Formula; Symmetry; Case; Method; Remark; Result; measured
magnesium tin nitride (MgSnN₂); P6̄m2; (112̄0) slab, d_slab = 3.7 Å; WC; -; electron affinity 4.28 eV; -
BaSrPI; R3m; (112̄0) slab, d_slab = 6.9 Å; MACE-MPA-0 (machine-learned potential); -; γ_surf 0.55 J/m^2; -
WNbSe₃Te; P3m1; -; rSCAN; -; electronic DOS in a window of about ±0.4 eV centered on the Fermi energy 0.434 states/eV per atom; -
Ag₃Sn; Pmmn; (1 0 0) slab, d_slab = 9.6 Å; PBEsol; -; γ_surf 0.76 J/m^2; -
Co₃Cu₂; P3̄m1; -; MACE-MPA-0 (machine-learned potential); -; "stiffness matrix element C44 52.20 GPa; ν (Hill average) 0.321"; -
body-centered cubic strontium; -; -; PBEsol; -; K_0 13 GPa; Sr (Fm-3m): bulk modulus 12.4 GPa (quoted experiment)
PbSn₂O₃; P2₁/m; 2D sheet, 1 ML; rev-vdW-DF2; -; IP 5.11 eV; -
Ti3S4; P63/m; (0001) surface, 8.4 Å film; PBEsol; -; γ_surf 1.15 J/m^2; -
Ge₅Si; P6₃mc; -; PBE0; -; "computed largest energy gap near the Fermi level 1.135 eV; computed energy separation between the highest filled and lowest empty states 1.135 eV"; -
Cu₃VSe₂S₂; Cmm2; -; LDA; -; ΔE_f -0.58 eV per atom; -
NiPt2Fe3; C2/m; -; EAM (force field); -; K_0 182 GPa; -
LiBaPdH3; P63/mmc; -; WC; -; directional harmonic mean hole mass ⟨1/m_h*⟩⁻¹ 0.441 mₑ; -
GeSi3C3Sn; P3m1; -; PBEsol; -; "lattice constant a 3.367 angstrom; cell length c 11.34 angstrom"; -
Ge2SiC3; Cm; Sb substituting for Ge (3-fold site), 1 in 12; LDA; doubtful: it includes the strain energy of another functional's geometry; substitution energy E_sub 2.02 eV; -
LaNO₄; I4₁/amd; -; MACE-MPA-0 (machine-learned potential); without LO-TO splitting; highest Γ-point phonon frequency 801 1/cm; -
PbSnSe₂; R3̄m; (112̄0) slab, d_slab = 13.0 Å; HSE06; -; electron affinity 3.58 eV; -